Simulation summary

a Pourbaix diagram (r²SCAN+rVV10, with tabulated energies of ions and oxides) gives ilmenite-type TiSnO3 (R-3) (pH: 7) a driving force to decompose in water at pH 7 and 1.23 V of 0.55 eV per atom, a share of its atoms other than O and H that dissolve or leave as gas at pH 7 and 1.23 V of 0.00 % and a volume of the solids with oxygen that it turns into at pH 7 and 1.23 V, over its own of 0.9. a Pourbaix diagram (r²SCAN+rVV10, with tabulated energies of ions and oxides) gives InTaO3 (R-3) (pH: 7) a driving force to decompose in water at pH 7 and 1.23 V of 0.72 eV per atom, a share of its atoms other than O and H that dissolve or leave as gas at pH 7 and 1.23 V of 0.00 % and a volume of the solids with oxygen that it turns into at pH 7 and 1.23 V, over its own of 0.9. a Pourbaix diagram (r²SCAN, with tabulated energies of ions and oxides) gives Ti2AlN MAX phase (pH: 7) a driving force to decompose in water at pH 7 and 1.23 V of 5.63 eV per atom, a share of its atoms other than O and H that dissolve or leave as gas at pH 7 and 1.23 V of 25 % and a volume of the solids with oxygen that it turns into at pH 7 and 1.23 V, over its own of 2.1. a Pourbaix diagram (r²SCAN, with tabulated energies of ions and oxides) predicts that La2Pd5Ge2 (P4/mmm, no. 123) (pH: 7) has a driving force to decompose in water at pH 7 and 1.23 V of 3.08 eV per atom, a share of its atoms other than O and H that dissolve or leave as gas at pH 7 and 1.23 V of 44 % and a volume of the solids with oxygen that it turns into at pH 7 and 1.23 V, over its own of 0.7. a Pourbaix diagram (r²SCAN+U, with tabulated energies of ions and oxides) predicts that Li4Mn3Ti2O10 (P-1, no. 2) (pH: 7) has a driving force to decompose in water at pH 7 and 1.23 V of 0.25 eV per atom, a share of its atoms other than O and H that dissolve or leave as gas at pH 7 and 1.23 V of 44 % and a volume of the solids with oxygen that it turns into at pH 7 and 1.23 V, over its own of 0.8. a Pourbaix diagram (r²SCAN, with tabulated energies of ions and oxides) predicts that SrMg2Ga2N4 (Cm, no. 8) (pH: 7) has a driving force to decompose in water at pH 7 and 1.23 V of 3.12 eV per atom, a share of its atoms other than O and H that dissolve or leave as gas at pH 7 and 1.23 V of 78 % and a volume of the solids with oxygen that it turns into at pH 7 and 1.23 V, over its own of 0.5. a Pourbaix diagram (r²SCAN+rVV10, with tabulated energies of ions and oxides) predicts that In31MoTe16S32 (Cm, no. 8) (pH: 7) has a driving force to decompose in water at pH 7 and 1.23 V of 4.69 eV per atom, a share of its atoms other than O and H that dissolve or leave as gas at pH 7 and 1.23 V of 42 % and a volume of the solids with oxygen that it turns into at pH 7 and 1.23 V, over its own of 0.7. a Pourbaix diagram (r²SCAN, with tabulated energies of ions and oxides) gives KMgBO3 (P213) (pH: 7) a driving force to decompose in water at pH 7 and 1.23 V of 0.33 eV per atom, a share of its atoms other than O and H that dissolve or leave as gas at pH 7 and 1.23 V of 100 % and a volume of the solids with oxygen that it turns into at pH 7 and 1.23 V, over its own of 0.0. a Pourbaix diagram (r²SCAN, with tabulated energies of ions and oxides) gives Pb15Zr16MoO48 (P1, no. 1) (pH: 7) a driving force to decompose in water at pH 7 and 1.23 V of 0.19 eV per atom, a share of its atoms other than O and H that dissolve or leave as gas at pH 7 and 1.23 V of 0.00 % and a volume of the solids with oxygen that it turns into at pH 7 and 1.23 V, over its own of 1.1. a Pourbaix diagram (r²SCAN, with tabulated energies of ions and oxides) gives PbZn11Mo12O48 (C2, no. 5) (pH: 7) a driving force to decompose in water at pH 7 and 1.23 V of 0.07 eV per atom, a share of its atoms other than O and H that dissolve or leave as gas at pH 7 and 1.23 V of 92 % and a volume of the solids with oxygen that it turns into at pH 7 and 1.23 V, over its own of 0.1. a Pourbaix diagram (r²SCAN, with tabulated energies of ions and oxides) predicts that Ti4MoC4 (I4/m, no. 87) (pH: 7) has a driving force to decompose in water at pH 7 and 1.23 V of 6.07 eV per atom, a share of its atoms other than O and H that dissolve or leave as gas at pH 7 and 1.23 V of 56 % and a volume of the solids with oxygen that it turns into at pH 7 and 1.23 V, over its own of 1.2. a Pourbaix diagram (r²SCAN, with tabulated energies of ions and oxides) gives kesterite-type Ag2ZnGeS4 (pH: 7) a driving force to decompose in water at pH 7 and 1.23 V of 3.90 eV per atom, a share of its atoms other than O and H that dissolve or leave as gas at pH 7 and 1.23 V of 100 % and a volume of the solids with oxygen that it turns into at pH 7 and 1.23 V, over its own of 0.0. a Pourbaix diagram (r²SCAN, with tabulated energies of ions and oxides) predicts that Hf3AlC2 MAX phase (P6_3/mmc, no. 194) (pH: 7) has a driving force to decompose in water at pH 7 and 1.23 V of 7.58 eV per atom, a share of its atoms other than O and H that dissolve or leave as gas at pH 7 and 1.23 V of 33 % and a volume of the solids with oxygen that it turns into at pH 7 and 1.23 V, over its own of 1.6. a Pourbaix diagram (r²SCAN, with tabulated energies of ions and oxides) predicts that TaZn3 (Pm-3m, no. 221) (pH: 7) has a driving force to decompose in water at pH 7 and 1.23 V of 5.01 eV per atom, a share of its atoms other than O and H that dissolve or leave as gas at pH 7 and 1.23 V of 62 % and a volume of the solids with oxygen that it turns into at pH 7 and 1.23 V, over its own of 0.9. a Pourbaix diagram (r²SCAN, with tabulated energies of ions and oxides) predicts that wurtsalt ZnZrN2 (P3m1) (pH: 7) has a driving force to decompose in water at pH 7 and 1.23 V of 3.01 eV per atom, a share of its atoms other than O and H that dissolve or leave as gas at pH 7 and 1.23 V of 75 % and a volume of the solids with oxygen that it turns into at pH 7 and 1.23 V, over its own of 0.7. a Pourbaix diagram (r²SCAN, with tabulated energies of ions and oxides) predicts that Ba3La4O9 (Cc) (pH: 7) has a driving force to decompose in water at pH 7 and 1.23 V of 0.74 eV per atom, a share of its atoms other than O and H that dissolve or leave as gas at pH 7 and 1.23 V of 100 % and a volume of the solids with oxygen that it turns into at pH 7 and 1.23 V, over its own of 0.0.